Simulation summary

Q: What does HSE give for Ce1 Cs1 S1 Se2 Zn1 (space group Cmcm)?
A: The calculated bandgap is 3.11 eV.

Task: estimate the r²SCAN result for Dy1 Fe1 Si1 (space group P4/nmm) (remark: 4f levels left out).
Answer: calculated bandgap 0.00 eV

Task: estimate the HSE result for Bi17 Gd1 S1 Se18 Te17 (space group Cm).
Answer: calculated bandgap 0.79 eV

Q: What does HSE give for Ca1 Cd2 P2 (space group P-3m1)?
A: The calculated bandgap is 1.65 eV.
In experiments on it, the band gap is 1.58 eV (powder, photoluminescence).

Task: estimate the r²SCAN result for S8 V7 (space group P3121).
Answer: calculated bandgap 0.08 eV

Q: What does r²SCAN+U give for Fe1 Mn1 Mo1 O24 P6 Sb2 (space group R3)?
A: The calculated bandgap is 1.26 eV.

Q: What does HSE give for Li1 Mo2 N3 (space group P6322)?
A: The calculated bandgap is 0.82 eV.

Q: What does GW (G0W0@r²SCAN) give for Ag2 Cu1 O4 P1 (space group P1) (start: r²SCAN)?
A: The calculated bandgap is 1.54 eV.

Q: What does HSEsol give for TlSr5Zn12O18 (space group Pm)?
A: The calculated bandgap is 2.28 eV.

Q: What does G0W0 with spin-orbit coupling give for As2 Te3 (space group C2)?
A: The calculated bandgap is 0.61 eV.
Measurements on As2 Te3 (amorphous) find an optical gap of 0.83 eV (298 K, Tauc gap).

Task: estimate the r²SCAN+rVV10 result for LiSr4BiTe3 (space group P63/mmc).
Answer: calculated bandgap 1.24 eV

Task: estimate the r²SCAN result for Sr3Nb4O12 (space group Pmma).
Answer: calculated bandgap 0.00 eV

Q: What does HSE give for Al1 Cd2 Cu1 Te4 (space group I-42m)?
A: The calculated bandgap is 1.79 eV.

Task: estimate the HSE result for Al2 O5 Ti1 (space group C2/c).
Answer: calculated bandgap 4.15 eV

Task: estimate the HSE result for In17 Mo2 Nb1 O36 Tc1 (space group P1).
Answer: calculated bandgap 2.23 eV

Task: estimate the HSE result for Cu1 Li1 O2 Se2 Sm2 (space group P-4m2) (remark: 4f levels left out).
Answer: calculated bandgap 2.95 eV

Task: estimate the r²SCAN result for PdSn7Si16O48 (space group P2).
Answer: calculated bandgap 2.02 eV

Task: estimate the HSE result for La12IrNb3O28 (space group Pm).
Answer: calculated bandgap 1.36 eV

Task: estimate the G0W0 with spin-orbit coupling result for As3 K1 Si3 (space group Pbam).
Answer: calculated bandgap 2.39 eV

Task: estimate the HSE result for ScNiAs (space group Pnma).
Answer: calculated bandgap 0.00 eV

Task: estimate the DD-r²SCANH with spin-orbit coupling result for As1 Ir1 Te1 (space group P213).
Answer: calculated bandgap 1.27 eV

Task: estimate the HSE result for Hg1 O42 P12 Tl23 (space group P3).
Answer: calculated bandgap 1.38 eV

Task: estimate the r²SCAN+rVV10 result for MgHgCd2Se4 (space group I-42m).
Answer: calculated bandgap 1.11 eV

Task: estimate the r²SCAN result for Co4 Sc1 Si2 (space group P42/mnm).
Answer: calculated bandgap 0.00 eV